PET-OMAD-S (machine-learned potential) run on InAlO₃ (space group P6₃/mmc), +1% (101̄0) biaxial strain finished: frequency of the lowest Γ-point optical mode (negative values denote imaginary frequencies) = 89.68 1/cm
rev-vdW-DF2 run on Ge2SbGaTe5 (space group P3m1), -3% biaxial strain in the (0001) plane finished: DOS near EF (about ±0.2 eV) = 0.364 states/eV per atom, strain energy Es = 12.21 meV per atom, ⟨σ∥⟩ (tension positive) = -2.384 GPa
PBEsol run on Ir₂Ni₂SiGe₃ (space group Pm), +1% (001) biaxial strain finished: V/N = 14 Å³/atom
PBEsol run on CaZn2P2 (space group P-3m1), +0.75% biaxial strain in the (11-20) plane finished: average electron effective mass = 0.32 m0
PET-OMat-S (machine-learned potential) run on PrTl₃ (space group Pm3̄m) (remark: not the ground state) finished: longitudinal acoustic velocity (polycrystalline average) = 2.381 km s⁻¹, polycrystalline shear wave velocity = 1.130 km s⁻¹, Debye temperature from elastic constants = 123.4 K
PET-OMat-S (machine-learned potential) run on Na₆InAuS₄ (space group R3̄) finished: Voigt–Reuss–Hill shear modulus = 6.75 GPa, Hill-averaged Young's modulus = 18.27 GPa, elastic stiffness c11 = 27.14 GPa, elastic stiffness c12 = 15.16 GPa, elastic stiffness c13 = 13.56 GPa, elastic stiffness c33 = 54.58 GPa
r²SCAN run on WMo3N4 (space group P-3m1) finished: a-axis length = 2.846 Å, c = 11.47 Å, mass density = 10.89 g/cm^3, avg. NN distance rNN = 2.162 Å, shortest N nearest-neighbour distance = 2.139 Å, longest N bond length in the first coordination shell = 2.215 Å
PBE0@PBE run on Pb₂HgSe₃ (space group P3̄m1) finished: calculated lowest direct band-gap energy E_dir = 1.412 eV
PET-OMat-S+D3(BJ) (machine-learned potential) run on InGa₂Al₃N₆ (space group P3m1), -1.6% (101̄0) biaxial strain finished: strain energy Es = 6.827 meV per atom, ⟨σ∥⟩ (tension positive) = -5.995 GPa
PBE run on Mo₂SeS₃, two-dimensional (2D) nanosheet, under an in-plane biaxial strain of +1.6% finished: avg. NN distance rNN = 2.443 Å, vertical distance between the top and bottom atoms = 3.424 Å, shortest Se nearest-neighbour distance = 2.554 Å, longest Se bond length in the first coordination shell = 2.557 Å
SCAN run on MgSiSb₂ (space group R3̄m) finished: DOS near EF (about ±0.2 eV) = 0.478 states/eV per atom
PBEsol run on Na₂HgI₄ (space group I4̄), +2% equibiaxial strain in (001), other strain components zero finished: calculated bandgap energy = 2.2 eV
PBE+U run on Rb2MnCoF6 (space group P4/mmm) finished: maximum local spin moment = 4.670 μB
HSE06@PBE run on AlB₇N₈ (space group Cmm2), ε = -3% along [001], all other strain components zero finished: calculated bandgap energy = 5.3 eV
r2SCAN+D3(BJ) run on ilmenite-type MgTiO₃ finished: Voigt–Reuss–Hill shear modulus = 97.61 GPa, Hill-averaged Young's modulus = 248.8 GPa, elastic stiffness c11 = 352.1 GPa, elastic stiffness c12 = 149.8 GPa, elastic stiffness c13 = 95.61 GPa
r²SCAN run on stishovite (SiO2) (space group P42/mnm) finished: elastic stiffness c33 = 765.7 GPa, elastic stiffness c44 = 256.4 GPa, VRH Poisson's ratio = 0.207, longitudinal acoustic velocity (polycrystalline average) = 11.95 km s⁻¹, polycrystalline shear wave velocity = 7.267 km s⁻¹, Debye temperature from elastic constants = 1206 K [observed: C33 = 776 GPa (stishovite (rutile structure), 298 K), C44 = 252 GPa (stishovite (rutile structure), 298 K), Poisson's ratio = 0.217 (single crystal, Hill average of measured single-crystal constants), longitudinal speed of sound = 11.78 km/s (polycrystal, ultrasonic), transverse speed of sound = 7.16 km/s (stishovite, 300 K), Debye temperature = 1217 K (stishovite, 298 K, from elastic constants, from room-temperature elastic moduli)]
SevenNet-0+D3(BJ) (machine-learned potential) run on Al₂AsNO₈ (space group P222) (remark: without LO-TO splitting) finished: highest-frequency Γ mode without LO–TO splitting = 969 1/cm
CHGNet 0.3.0 (machine-learned potential) run on Cu₂Ni₃SbO₈ (space group R3̄m) finished: Voigt–Reuss–Hill shear modulus = 18.20 GPa, Hill-averaged Young's modulus = 51.62 GPa, elastic stiffness c11 = 131.4 GPa, elastic stiffness c12 = 88.06 GPa, elastic stiffness c13 = 83.94 GPa, elastic stiffness c33 = 173.1 GPa
PBEsol run on Sn₂PbSi (space group P4̄m2) finished: DOS near EF (about ±0.2 eV) = 0.130 states/eV per atom, Voigt–Reuss–Hill shear modulus = 20.59 GPa, Hill-averaged Young's modulus = 53.53 GPa, elastic stiffness c11 = 74.44 GPa, elastic stiffness c12 = 24.24 GPa, elastic stiffness c13 = 34.52 GPa
LDA (VWN) run on VWCrN3 (space group P3m1), on the lattice of TaWCrN3 (remark: doubtful: the result may owe much to the strain of another method's geometry) finished: net magnetization = 0.3 μB per atom
PBE run on NiGeAs (space group F-43m) finished: frequency of the lowest Γ-point optical mode (negative values denote imaginary frequencies) = 141.0 1/cm
MACE-MPA-0+D3(BJ) (machine-learned potential) run on NaSbO₃ (space group R3c) (remark: without LO-TO splitting) finished: highest-frequency Γ mode without LO–TO splitting = 804 1/cm
PBE run on BiVO₄ (space group P4̄m2), constrained to the BiSbO₄ lattice finished: avg. NN distance rNN = 2.095 Å, ⟨d⟩ from the V site to its 4 NNs = 1.977 Å
PBE run on MnZnTe₂ (space group R3̄m) finished: frequency of the lowest Γ-point optical mode (negative values denote imaginary frequencies) = 31.97 1/cm